| formula | space group | system | theory | remark | result | experimental value |
|---|---|---|---|---|---|---|
| trigonal HgMg3S2Se2 | P3m1, no. 156 | - | HSE06@PBE | - | theoretical energy gap 2.10 eV | - |
| orthorhombic ZnSn2O5(001) surface | Cmcm, no. 63 | 15.6 Å film | PBE+D3 | - | ionization potential 6.48 eV | - |
| NaCl-type yttrium monoselenide(001) surface | - | 17.1 Å film | GGA-PBEsol | - | average distance from each atom to its closest neighbor 2.784 angstrom; film thickness t from the outermost nuclear positions 14.65 angstrom; minimum interatomic distance 2.691 angstrom | - |
| orthorhombic TaGeSi(010) surface | Fdd2, no. 43 | 8.7 Å film | GGA-PBE | - | electron work function 4.54 eV | - |
| trigonal TaMoS2Se2 | P3m1, no. 156 | under -1.5% of biaxial strain in the (0001) plane | GGA-PBE | - | density of states N(E) averaged over approximately EF ± 0.4 eV 0.360 states/eV per atom | - |
| cubic ZnO (zinc oxide) | F-43m, no. 216 | (110) face, 8.0 Å film | rigid-ion Morse (force field) | - | surface energy per unit area 1.29 J/m² | - |
| alpha-diplatinum silicide | - | - | optB86b-vdW | - | E_form -0.67 eV/atom | formation enthalpy = -190 kJ/mol (298.15 K, calorimetry) |
| β-tin-type indium antimonide(100) surface | - | 14.5 Å film | GGA-PBEsol | - | density of states N(E) averaged over approximately EF ± 0.2 eV 0.457 states/eV per atom | - |
| monoclinic MgGeO3 (magnesium metagermanate) | Cm, no. 8 | Ga-on-Ge substitution (6-fold site), 16.7% Ga | GGA-PBEsol | doubtful | M_tot per cell 0.999 μB; maximum site-projected spin moment 0.245 μB | - |
| beta-yttrium disilicate | - | - | GGA-PBEsol | - | atomic volume 13.0 Å3/atom | volume = 12.91 Å³/atom (100 K, diffraction) |
| Bi2Sb2SeTe5 | - | Cd-on-Sb substitution (next to 1 Se and 5 Te) in a sheet, 1 in 4 | GGA-PBE | doubtful: it includes the strain energy of another functional's geometry | substitutional energy 0.28 eV | - |
| cubic Li2CdPd | Fm-3m, no. 225 | Sb-on-Pd substitution, 1 in 8 | r²SCAN | - | density of states N(E) averaged over approximately EF ± 0.4 eV 0.265 states/eV per atom | - |
| t-hafnium oxide(100) surface | - | 10.8 Å film | GGA-PBEsol | doubtful: it includes the strain energy of another functional's geometry | surface energy per unit area 1.15 J/m² | - |
| antifluorite Li2S | Fm-3m | Ni substituting for Li, 1 in 32 | GGA-PBEsol | - | substitutional energy 2.99 eV | - |
| antifluorite potassium sulfide(111) surface | - | 8.5 Å film | GGA-PBEsol | - | electron affinity χ 1.14 eV | - |
| monoclinic ZnCd2SSe2 | Cm, no. 8 | neutral Zn vacancy, 30-atom cell, from the pure elements | GGA-PBE | - | energy of formation 3.46 eV | - |
| matlockite-type BaFCl | P4/nmm | - | r²SCAN | - | c44 21.24 GPa; ν_VRH 0.306; vL (polycrystal) 4.054 km s⁻¹; transverse sound velocity vt of the polycrystalline aggregate 2.145 km s⁻¹; Debye temperature from elastic constants 249.5 K | C44 = 20.4 GPa (sound velocities) |
| fcc potassium | - | - | DFT-LDA | - | atomic volume 57.0 Å3/atom | K (Im-3m): volume = 72.23 Å³/atom (78 K, diffraction) |
| Te (tellurium) | - | (10-11) film, about 10 Å thick | GGA-PBEsol | - | a 4.323 angstrom; cell parameter along the b axis 14.06 angstrom; average distance from each atom to its closest neighbor 2.887 angstrom; vertical distance between the top and bottom atoms 6.058 angstrom | - |
| monoclinic TaSnS2Se2 | Pm, no. 6 | Cl-on-S substitution (next to 2 Sn and 1 Ta), 1 in 8 | r2SCAN+D3(BJ) | doubtful: it includes the strain energy of another functional's geometry | substitutional energy -0.79 eV | - |
| rhombohedral Zn2ScGa3O8 | R-3m, no. 166 | - | r2SCAN+D3(BJ) | - | vL (polycrystal) 7.212 km s⁻¹; transverse sound velocity vt of the polycrystalline aggregate 3.769 km s⁻¹; Debye temperature from elastic constants 571.2 K | - |
| LaIrSi3 | I4mm | (100) surface, 4.3 Å film | r2SCAN+rVV10 | doubtful: it includes the strain energy of another functional's geometry | surface energy per unit area 1.57 J/m² | - |
| tetragonal Co2NiSi6(100) surface | I4/mmm, no. 139 | 3.8 Å film | DFT-LDA | - | density of states N(E) averaged over approximately EF ± 0.2 eV 0.483 states/eV per atom | - |
| M'-YTaO4 | P2/c | N substituting for O (3-fold site), 3.12% N | PBE0 | - | theoretical energy gap between occupied and unoccupied states 3.331 eV; M_tot per cell 1 μB; maximum site-projected spin moment 0.598 μB | - |